When CrVO3(OH) [Pc] is calculated with r²SCAN+U, the formation energy is -2.13 eV/atom.

We ran PBE on elpasolite Cs<sub>2</sub>NaYBr<sub>6</sub> [Fm-3m] and found that its magnetic moment per atom is 0.00 μ_B/atom.

When RbV<sub>2</sub>Se<sub>4</sub> [Pnnm] is calculated with r²SCAN+rVV10, the D<sub>calc</sub> is 4.77 g/cc, the formation energy with respect to competing phases is 69 meV atom⁻¹ and the E<sub>coh</sub> per atom is 4.10 eV/atom.

When BeAl2Te4 [I-4] is calculated with r²SCAN+rVV10, the mean atomic volume is 28.7 A^3/atom.

We ran r²SCANh on CuNiO(SO4) [C2/c] and found that its magnetic moment per atom is 0.00 μ_B/atom.

We ran r²SCAN+rVV10 on GdTaO<sub>4</sub> [P2/c] and found that its magnetic moment per atom is 0.00 μ_B/atom. In the lab, GdTaO4 (C2/c) shows a saturation moment per atom of 1.147 μB (powder, saturating magnetisation at 2 K and 9 T).

We ran r²SCAN+D4 on PNH<sub>3</sub>Br<sub>3</sub> [P-1] and found that its mean atomic volume is 19.6 A^3/atom.

When Na<sub>2</sub>CdSe<sub>2</sub> [Cc] is calculated with r2SCAN, the magnetic moment per atom is 0.00 μ_B/atom.

We ran PBE on Gd2CSe [R-3m] and found that its mean atomic volume is 21.0 A^3/atom.

When CeNi<sub>2</sub>Zn [R-3m] is calculated with r2SCAN, the formation energy is -0.33 eV/atom.

We ran PBEsol+U+V (U and V by linear response) on Li<sub>7</sub>VF<sub>9</sub> [Cm] (element: V) and found that its PBEsol+U+V max. site moment is 2.20 μB.

We ran PBE on L12 Fe<sub>3</sub>Al and found that its maximum atomic magnetic moment μ<sub>max</sub> is 2.36 μB, its μ<sub>0M</sub> is 1.65 T, its Fermi-level spin polarization magnitude is 39 % and its lowest energy among non-FM spin configurations, referenced to FM is 120 meV per magnetic atom. Experiment gives Fe3Al (phase not stated) an ordered moment of 1.5 μB (for Fe, Fe A site, ordered alloy). Experiment gives Fe3Al (Fm-3m) a saturation magnetisation of 1.1 T (293 K).

When RhSbO<sub>4</sub> [P-42<sub>1</sub>m] is calculated with DD-r²SCANH with spin-orbit coupling, the DD-r²SCANH direct–fundamental gap difference E<sub>g</sub>,dir − E<sub>g</sub> is 0.03 eV.

We ran r2SCAN on C14 MoBe<sub>2</sub> and found that its incompressibility is 206 GPa.

We ran r²SCAN+rVV10 on K<sub>2</sub>CuVS<sub>4</sub> [Fddd] and found that its mean atomic volume is 23.9 A^3/atom.

When LaAl [Cmcm] is calculated with r2SCAN, the magnetic moment per atom is 0.00 μ_B/atom.